First-principles data

ZrWSi4 (Amm2), on the lattice of TiWSi4
functional: PBE
theoretical bandgap: 0.00 eV

SrAlGe (P-6m2), on the lattice of BaAlGe
functional: PBEsol
mean nearest-neighbour distance: 2.855 Å
average Sr-site bond length (12 nearest neighbors): 3.561 Å

wurtzite magnesium telluride, -2% biaxial strain in the (11-20) plane
functional: PET-MAD-S 1.6 (machine-learned potential)
strain energy: 4.203 meV/atom
direction-averaged in-plane stress σip (positive for tension): -0.967 GPa

cubic perovskite lead metastannate (Pm-3m)
functional: r2SCAN
formation enthalpy: -1.64 eV/atom

Cs2Na2Sb2O5 (Cm), +2% biaxial strain in the (010) plane
functional: HSE06@PBE
theoretical minimum vertical band gap: 3.910 eV

B20 RuGe (P213), +1% biaxial strain in the (111) plane
functional: PBE
remark: doubtful: the gap is so narrow that the bands may be crossed or inverted
theoretical bandgap: 0.10 eV
measured: unstrained RuGe (B20 cubic, P213): band gap 0.15 eV (ceramic, electrical resistivity)

Y6ScInN8 (C2/m)
functional: r2SCAN
volume per atom: 14.0 A^3/atom

Ga3PAsSb (Cm)
functional: PBEsol
average Ga-site bond length (4 nearest neighbors): 2.486 Å